{"compound": "rhombohedral Ta₃MoO₆", "space_group": "#146", "method": "GGA-PBE", "electronic density of states near the Fermi level (within about 0.2 eV) [states/eV per atom]": 0.535}
{"compound": "FeN", "space_group": "Fm-3m", "system": "on the lattice of VN", "method": "WC", "electronic density of states near the Fermi level (within about 0.2 eV) [states/eV per atom]": 1.157, "Fermi velocity averaged over the Fermi surface [10⁵ m/s]": 3.305, "spin polarization near the Fermi level [%]": -49.30, "largest local magnetic moment (spin contribution) [μ_B]": 2.197}
{"compound": "alpha-gallium", "system": "-2.4% axial strain along [010] at fixed cross-section", "method": "r²SCAN", "theoretical energy gap [eV]": 0.00, "expt.": "unstrained Ga (Cmce): band gap 0 eV (a metal, no gap)"}
{"compound": "MgI₂ (magnesium iodide)", "system": "atomically thin sheet, ΔL/L0 = +1.6% along the in-plane direction orthogonal to a shortest lattice vector, other dimensions clamped", "method": "GGA-PBE", "theoretical Eg^dir [eV]": 4.080}
{"compound": "MoS2", "system": "sheet, +1% biaxial strain in its plane", "method": "GGA-PBEsol", "mean NN distance [Å]": 2.398, "geometric thickness (center to center of the outermost atoms) [Å]": 3.098, "shortest Mo nearest-neighbour distance [Å]": 2.398, "largest Mo–ligand distance in the first coordination shell [Å]": 2.398}
{"compound": "monoclinic SnSi₃O₈", "space_group": "#12", "system": "(010) biaxial strain, ε = -1%", "method": "PET-OMat-S (machine-learned potential)", "cell volume per atom [Å³ per atom]": 8.9}
{"compound": "W₂SeTe₃", "system": "atomically thin sheet", "method": "rev-vdW-DF2", "remark": "doubtful", "ionization potential [eV]": 4.64}
{"compound": "monoclinic GaAl₅Sb₃As₃", "space_group": "#6", "system": "uniaxial strain ε = +1% along [001]", "method": "GGA-PBEsol", "cell volume per atom [Å³ per atom]": 26.1}
{"compound": "hexagonal AlN (aluminum nitride)", "space_group": "#194", "system": "initial structure: P63/mmc", "method": "rSCAN", "cell volume per atom [Å³ per atom]": 8.7, "expt.": "AlN (P63mc): volume 10.43 Å³/atom (diffraction)"}
{"compound": "MoSe₂ (molybdenum diselenide)", "system": "atomically thin sheet, strained +0.5% along both in-plane axes", "method": "HSE06@PBE", "ionization potential [eV]": 5.41}
{"compound": "anti-ThCr2Si2-type Er₂BiO₂", "system": "P = 8 GPa", "method": "rSCAN", "spin polarization near the Fermi level [%]": -94.69, "largest local magnetic moment (spin contribution) [μ_B]": 2.794}
{"compound": "hexagonal YGa₃", "space_group": "#194", "method": "GGA-PBEsol", "remark": "doubtful", "electronic density of states near the Fermi level (within about 0.2 eV) [states/eV per atom]": 0.254}
{"compound": "trigonal Sn₄S₅Se₃", "space_group": "#156", "system": "(0001) biaxial strain, ε = +2%", "method": "HSE03", "theoretical energy gap [eV]": 0.91, "expt.": "unstrained SnS1.25Se0.75 (alloy, P-3m1): optical gap 1.71 eV (300 K, piezoreflectance)"}
{"compound": "cubic KLaHfTiO₆", "space_group": "#216", "method": "PBE0", "theoretical Eg^dir [eV]": 4.638}
{"compound": "SrSbP", "space_group": "P4/nmm", "method": "LDA", "cell volume per atom [Å³ per atom]": 27.2}
{"compound": "VS2", "space_group": "Pa-3", "system": "+2% biaxial strain in the (001) plane", "method": "GGA-PBEsol", "magnetic moment per atom [μ_B/atom]": 0.47}
{"compound": "monoclinic In₂O₃ (indium(III) oxide)", "space_group": "#12", "method": "GGA-PBEsol", "remark": "doubtful: it relaxed to a cell whose proportions differ from the given one's by over 8%", "theoretical energy gap [eV]": 0.62, "expt.": "In2O3 (bixbyite, Ia-3): band gap 2.9 eV (direct)"}
{"compound": "B1 silicon carbide", "method": "revPBE", "electronic density of states near the Fermi level (within about 0.2 eV) [states/eV per atom]": 0.144}
{"compound": "Ba2SrTi3O9", "space_group": "P-3m1", "method": "MACE-MPA-0+D3(BJ) (machine-learned potential)", "cell volume per atom [Å³ per atom]": 12.6}
{"compound": "stannite-type CZTS", "system": "uniaxial strain ε = +1.6% along [001]", "method": "LDA", "remark": "doubtful: the gap is so narrow that the bands may be crossed or inverted", "theoretical Eg^dir [eV]": 0.122}
{"compound": "monoclinic TiZr₂TaSe₈", "space_group": "#12", "method": "r²SCAN", "remark": "doubtful: it includes the strain energy of another functional's geometry", "formation energy [eV atom⁻¹]": -1.29}
{"compound": "LiH2N", "space_group": "P42/ncm", "method": "PBE+D3(BJ)", "lowest optical-branch frequency at the BZ center (negative for an imaginary mode) [cm⁻¹]": 137.1, "mean clamped-ion dielectric constant": 3.028, "directionally averaged long-wavelength refractive index": 1.740, "birefringence Δn (ne − no)": -0.046}
{"compound": "orthorhombic CdMg₄SSe₄", "space_group": "#44", "method": "PBEsol+U", "hole eff. mass (directional harmonic avg.) [m0]": 0.516}
{"compound": "trigonal Sn₂Si₃Ge₄C", "space_group": "#156", "system": "P = 4 GPa", "method": "GGA-PBE", "cell volume per atom [Å³ per atom]": 21.2}
{"compound": "GeCdZn4O6", "space_group": "Cm", "method": "SevenNet-l3i5 (machine-learned potential)", "lowest optical-branch frequency at the BZ center (negative for an imaginary mode) [cm⁻¹]": 53.27}
{"compound": "tetragonal WMoO₆", "space_group": "#85", "method": "TPSS", "electron effective mass [m0]": 0.24}
{"compound": "trigonal HgZnSe₂", "space_group": "#156", "method": "PET-OMAD-S (machine-learned potential)", "remark": "without LO-TO splitting", "top zone-centre optical mode [cm⁻¹]": 207}
{"compound": "rhombohedral CdZn₃SSe₃", "space_group": "#160", "system": "uniaxial strain ε = -1% along [11̄00]", "method": "r²SCAN", "theoretical energy gap [eV]": 1.65}
{"compound": "tetragonal Nb₂WO₆", "space_group": "#136", "method": "PET-OMat-S (machine-learned potential)", "remark": "without LO-TO splitting", "top zone-centre optical mode [cm⁻¹]": 825}
{"compound": "rhombohedral HgZnSeTe", "space_group": "#160", "system": "uniaxial strain ε = -2% along [0001]", "method": "GGA-PBE", "strain-induced change in total energy [meV per atom]": 2.439, "σ_uniaxial (tensile > 0) [GPa]": -1.280}
{"compound": "alpha-tin(II) pyrophosphate", "system": "(001) biaxial strain, ε = +3%", "method": "PET-OMat-S (machine-learned potential)", "strain-induced change in total energy [meV per atom]": 4.630, "avg. in-plane stress (+ = tension) [GPa]": 1.309}
{"compound": "Cu3Co", "space_group": "Fm-3m", "method": "GGA-PBEsol", "remark": "not the ground state", "cell volume per atom [Å³ per atom]": 11.2}